CaSbAsO6 (space group P312) by r2SCAN+rVV10 -> net moment 0.00 μB per atom
MgHf7O6N6 (space group Pa-3) by r²SCAN -> energy of formation -2.72 eV per atom
Hg4SeS3 (space group Pmn21), (120) surface by r2SCAN+rVV10 (remark: perhaps lowered by a distortion) -> surface energy 0.28 J/m²
CrNbO (space group P4/nmm) by r²SCAN -> largest atomic moment 1.91 μB, magnetisation 0.00 T, size of the spin polarisation at Fermi level 0.00 %, lead of parallel spins over the best other order -90 meV per magnetic atom
ThSi2-type yttrium disilicide, elements: metals by r²SCAN (remark: another defect is cheaper) -> energy of the cheapest swap of two unlike atoms 4.33 eV
Ti3GeO8 (space group P-4m2), (112) facet by r²SCAN -> surface energy 0.98 J/m²
K2ZnTe2 (space group Ibam) by r2SCAN+rVV10 -> calculated band gap 2.33 eV [lab value: band gap = 3.0 eV (powder, optical)]
NaLi17O9 (space group Imm2) by r²SCAN -> volume 8.4 Å³ per atom
Ag2MgCdI6 (space group R3) by HSE06 -> calculated least direct gap 3.17 eV, density 4.85 g/cm³, energy above competing phases 39 meV/atom
BaBe3O4 (space group P-62c) by r²SCAN -> volume 10.8 Å³ per atom
CsAgZrTe2S (space group P21/m), elements: metals by r2SCAN+rVV10 (remark: another defect is cheaper) -> energy of the cheapest swap of two unlike atoms 1.90 eV
Mn11Ge8 (space group Pnma) by r²SCAN -> density 7.35 g/cm³, energy above competing phases 27 meV/atom, cohesive energy 3.66 eV/atom, states at Fermi level 0.45 per eV per atom [lab value: density = 7.39 g/cm³ (orthorhombic, X-ray)]
BaTiSi3O9 (space group P-6c2) by r²SCAN -> density 3.66 g/cm³, energy above competing phases -22 meV/atom, cohesive energy 6.49 eV/atom [lab value: density = 3.6 g/cm³ (benitoite)]
ZnBe4O5 (space group P21) by r²SCAN -> net moment 0.00 μB per atom
BaMg2As2 (space group I4/mmm), elements: As and Mg by r²SCAN -> energy of the cheapest swap of As and Mg 4.08 eV
Mn8CoNiPt6 (space group Fmm2) by r²SCAN -> energy of formation -0.59 eV per atom
KBa4Sr3Bi3Te3 (space group P21/m) by HSE06 -> calculated band gap 1.13 eV
Ti5N4 (space group P-3m1) by r²SCAN -> shear modulus 148 GPa, Young's modulus 371 GPa [lab value: TiN0.8 (alloy, Fm-3m): Young's modulus = 408 GPa (film, 298 K, approximate composition, 5 um magnetron-sputtered coating on steel, nanoindentation)]
half-Heusler ScPtSb (space group F-43m), (110) surface by r²SCAN -> work function 3.90 eV
UTaN3 (space group Pnma), (001) facet by r²SCAN -> work function 3.94 eV
La2CdAsP3 (space group P21) by r²SCAN -> density 5.41 g/cm³, energy above competing phases 56 meV/atom, cohesive energy 4.21 eV/atom
BeAlPTe (space group R3m) by G₀W₀@r2SCAN (with r2SCAN's spin-orbit coupling added) -> calculated least direct gap by G0W0 with spin-orbit coupling 3.31 eV, calculated excess of the least direct gap over the band gap by G0W0 with spin-orbit coupling 0.78 eV
Zn7TlInGe7As16 (space group P1) by HSE06 -> density 5.48 g/cm³, energy above competing phases 21 meV/atom
ScTe3 (space group P21/m), scheme: MBD-FI, parts: layers by HSE06+TS (on r2SCAN+D4's structures) -> exfoliation energy in HSE06+TS 24.7 meV/Å²
TlBa2InO5 (space group Ima2) by HSE06 -> calculated least direct gap 1.42 eV
TaOsIr2 (space group Cmcm) by r²SCAN -> volume 14.8 Å³ per atom
HfZrOs4Si2 (space group P4/mmm), (112) surface by r²SCAN -> work function 4.35 eV
pyrite-type cobalt phosphosulfide by r2SCAN+rVV10 -> bulk modulus 164 GPa
GeI2 (germanium diiodide) (space group P63/m), (10-10) facet by r2SCAN+rVV10 -> surface energy 0.05 J/m²
Sc2Te3 (space group P-31c) by r2SCAN+rVV10 -> energy of formation -1.44 eV per atom
Rh4Hg2Zn3H (space group I4/mmm) by PBEsol -> density 12.28 g/cm³, energy above competing phases 60 meV/atom, states at Fermi level 0.39 per eV per atom
Ta3Ge (space group P42/n), (100) facet by r²SCAN -> surface energy 2.64 J/m²